| formula | space group | case | method | remark | volume per atom [Å^3/atom] | experiment |
|---|---|---|---|---|---|---|
| VSnHfSe6 | P3m1 | - | rev-vdW-DF2 | - | 23.7 | - |
| B2 MgAu | Pm-3m | (111) biaxial strain, ε = +3% | r2SCAN | - | 18.2 | unstrained MgAu (Pm-3m): volume 17.31 Å³/atom (diffraction) |
| Heusler MnFe2Ge | - | - | PET-OMat-S (machine-learned potential) | not the ground state | 11.5 | - |
| chalcopyrite lithium indium ditelluride | I-42d | - | r2SCAN+D3(BJ) | - | 32.5 | - |
| Ga4NP2As | Amm2 | P = 8 GPa | PBE | - | 17.7 | - |
| AlIn2N3 | P-6m2 | - | PBE+D3(BJ) | - | 18.1 | - |
| MoCoAl10 | R-3 | under uniaxial strain of -1% in the [1-100] direction | EAM (force field) | - | 16.3 | - |
| MnNi2Zn | Pmmm | - | PBE | - | 12.2 | - |